First-principles data

[PBEsol] cubic SrNbO₃: enthalpy of formation = -2.93 eV atom⁻¹
[PBEsol+SOC] NpAlGa (space group P6/mmm), (2+2) SL: net magnetic moment μ = 0.99 Bohr magnetons per atom
[SOGGA] Pd₄Al₃Ga₃ (space group P2/m), (1+1) SL: near-Fermi-level density of states (DOS, window half-width ≈ 0.4 eV) = 0.250 states/eV per atom
[MVS] GdZr₂Pd₂ (space group I4/mmm): near-Fermi-level density of states (DOS, window half-width ≈ 0.4 eV) = 0.774 states/eV per atom, degree of spin polarisation around EF = 6.85 %, largest atomic spin magnetic moment = 6.922 μB
[r2SCAN] In2GaAlSb2As2 (space group Cm), 4 + 4 superlattice: ρ_calc = 5.197 g/cm3, mean NN distance = 2.584 Å, length of lattice vector a = 14.37 Å, lattice parameter b = 4.337 Å, c-axis lattice parameter = 14.99 Å, lattice parameter β (conventional cell) = 100.2 °
[r2SCAN+D3(BJ)] NbMoSe₄ (space group R3m), (1+1) SL: cell volume per atom = 21.0 A^3/atom
[PET-OMat-S+D3(BJ) (machine-learned potential)] Sr₂CeZrN₄ (space group P2/m), (1+1) SL: Voigt–Reuss–Hill shear modulus = 82.08 GPa, E_VRH = 205.6 GPa, Poisson's ratio (Hill) = 0.252, isotropic aggregate VP = 6.345 km/s, isotropic aggregate VS = 3.652 km/s, Debye temperature derived from elastic moduli = 483.2 K
[r2SCAN+D3(BJ)] GaTeSiAs, atomically thin sheet, bilayer, parallel stacking, Te over Si: calculated electronic band gap = 0.96 eV
[SCAN] MgSnSbAs (space group Cc): CBM effective mass = 0.06 m_0
[PET-MAD-S 1.6 (machine-learned potential)] CuAu-ordered CuInSe₂: Voigt–Reuss–Hill shear modulus = 21.26 GPa, E_VRH = 56.93 GPa, single-crystal elastic constant C11 = 96.50 GPa, single-crystal elastic constant C12 = 30.99 GPa, single-crystal elastic constant C13 = 50.12 GPa, single-crystal elastic constant C33 = 73.96 GPa [expt.: CuInSe2 (I-42d): shear modulus 21.81 GPa (polycrystal, 295 K, from pulse-echo speeds of sound); CuInSe2 (chalcopyrite, I-42d): Young's modulus 68.8 GPa (ultrasound)]
[PET-OMat-S (machine-learned potential)] Ti₂Cr (space group I4/mmm): cell volume per atom = 15.2 A^3/atom
[PBEsol] Sc₄ZrTiO₂ (space group P6̄m2), (1+1) SL: calculated electronic band gap = 0.00 eV
[PBEsol] BaLiAgGa (space group P2/m), (1+1) SL: cell volume per atom = 25.4 A^3/atom
[r2SCAN+SOC] NbMo₂ (space group P3̄m1) (remark: doubtful: it includes the strain energy of another functional's geometry): enthalpy of formation = -0.09 eV atom⁻¹
[r2SCAN] Ru₂BC (space group P6̄m2), (3+3) SL: ρ_calc = 9.382 g/cm3, mean NN distance = 2.140 Å, length of lattice vector a = 2.895 Å, c-axis lattice parameter = 16.46 Å, average distance from B to its 6 nearest neighbors = 2.184 Å, average distance from C to its 6 nearest neighbors = 2.140 Å
[WC] Co2ZnSi (space group P4/mmm) (remark: doubtful: it includes the strain energy of another functional's geometry): enthalpy of formation = -0.39 eV atom⁻¹
[PET-OMAD-S (machine-learned potential)] NaCl-type ZnSe: cell volume per atom = 18.3 A^3/atom [expt.: ZnSe (F-43m): volume 22.76 Å³/atom (diffraction)]
[AM05] HfWSi (space group Pnma): power reflection coefficient at 589 nm = 52.21 %, n(589 nm) = 3.890, absorption index k at 589 nm = 2.941, n(193 nm) = 1.968, absorption index k at 193 nm = 2.297
[LDA] CuAu-ordered AlGaN₂ (space group P4̄m2), (1+1) SL: calculated electronic band gap = 3.02 eV
[HSE06] Ge₄N₄SO (space group Cm) (remark: doubtful: two programs disagree under PBEsol): enthalpy of formation = -0.41 eV atom⁻¹
[r2SCAN] LiCoIrSi (space group F4̄3m), (1+1) SL: K0 = 219 GPa
[MACE-MPA-0 (machine-learned potential)] Sr₂FeCuO₄ (space group C2/m), (2+2) SL (remark: not the ground state; doubtful: it relaxed to a cell whose proportions differ from the given one's by over 8%): K0 = 85 GPa
[r2SCAN] Na2SrSe2 (space group P-3m1): enthalpy of formation = -1.70 eV atom⁻¹
[r2SCAN] LaAuO₃ (space group Ama2): median optical excitation energy = 6.514 eV